{"compound": "Pd2In3", "space_group": "P-3m1", "experiment": "a = 4.53, c = 5.5 Å (D5_13 type)", "method": "MS2", "cell length a [angstrom]": 4.528, "c [angstrom]": 5.536}
{"compound": "Sc₂Al", "space_group": "P6₃/mmc, no. 194", "experiment": "a = 4.888, c = 6.166 Å (Ni2In type, powder, X-ray diffraction)", "method": "BEEF-vdW", "cell length a [angstrom]": 4.890, "c [angstrom]": 6.141}
{"compound": "eta-TiNi₃", "space_group": "P6₃/mmc, no. 194", "experiment": "a = 5.11, c = 8.3 Å (η, hexagonal)", "method": "MS2", "cell length a [angstrom]": 5.043, "c [angstrom]": 8.219}
{"compound": "Cs2W3O9(TeO3)", "space_group": "P63", "experiment": "a = 7.328, c = 12.408 Å (296 K, diffraction)", "method": "SCAN", "cell length a [angstrom]": 7.325, "c [angstrom]": 12.487}
{"compound": "GdAg₂", "space_group": "I4/mmm, no. 139", "experiment": "a = 3.728, c = 9.296 Å (MoSi2 type, X-ray diffraction)", "method": "PBE", "cell length a [angstrom]": 3.781, "c [angstrom]": 9.396}
{"compound": "CsBiGeS₄", "space_group": "P2₁/c, no. 14", "method": "PBE", "cell length a [angstrom]": 6.747, "unit cell dimension b [angstrom]": 7.038, "c [angstrom]": 19.660, "unit cell parameter beta [°]": 112.56}
{"compound": "marcasite-type RuP₂", "space_group": "Pnnm, no. 58", "experiment": "a = 5.117, b = 5.891, c = 2.871 Å (diffraction, on the paper's own axes)", "method": "vdW-DF3-opt2", "cell length a [angstrom]": 5.131, "unit cell dimension b [angstrom]": 5.907, "c [angstrom]": 2.889}
{"compound": "hexagonal Na₃Sb", "experiment": "a = 5.36, c = 9.5 Å (α, hexagonal)", "method": "r2SCAN", "cell length a [angstrom]": 5.330, "c [angstrom]": 9.480}
{"compound": "Tl2S", "space_group": "R3", "experiment": "a = 12.12, c = 18.175 Å (carlinite)", "method": "optB86b-vdW", "cell length a [angstrom]": 12.338, "c [angstrom]": 18.122}
{"compound": "rhombohedral B₄C", "experiment": "a = 5.6, c = 12.07 Å", "method": "MS2", "cell length a [angstrom]": 5.609, "c [angstrom]": 12.074}
{"compound": "defect chalcopyrite ZnGa₂Se₄", "experiment": "a = 5.496, c = 10.99 Å (thiogallate)", "method": "HSEsol", "cell length a [angstrom]": 5.512, "c [angstrom]": 10.822}
{"compound": "W", "experiment": "a = 3.165 Å (bcc, 298 K, average of several determinations, X-ray diffraction)", "method": "RPBE", "cell length a [angstrom]": 3.197}
{"compound": "ZnSc₂S₄", "space_group": "Fd3̄m, no. 227", "experiment": "a = 10.483 Å (spinel)", "method": "RPBE", "cell length a [angstrom]": 10.658}
{"compound": "kotoite (Mg₃(BO₃)₂)", "experiment": "a = 4.497, b = 5.398, c = 8.416 Å (diffraction, on the paper's own axes)", "method": "HSE06+D3", "cell length a [angstrom]": 4.465, "unit cell dimension b [angstrom]": 5.334, "c [angstrom]": 8.338}
{"compound": "diopside (CaMgSi₂O₆)", "experiment": "a = 9.752, b = 8.926, c = 5.248 Å (powder XRD, on the paper's own axes)", "method": "B3LYP", "cell length a [angstrom]": 9.860, "unit cell dimension b [angstrom]": 9.003, "c [angstrom]": 5.315, "unit cell parameter beta [°]": 106.58}
{"compound": "CaMgSiO₄ olivine", "experiment": "a = 11.11, b = 6.389, c = 4.828 Å (diffraction, on the paper's own axes)", "method": "r2SCAN+D3", "cell length a [angstrom]": 11.031, "unit cell dimension b [angstrom]": 6.342, "c [angstrom]": 4.799}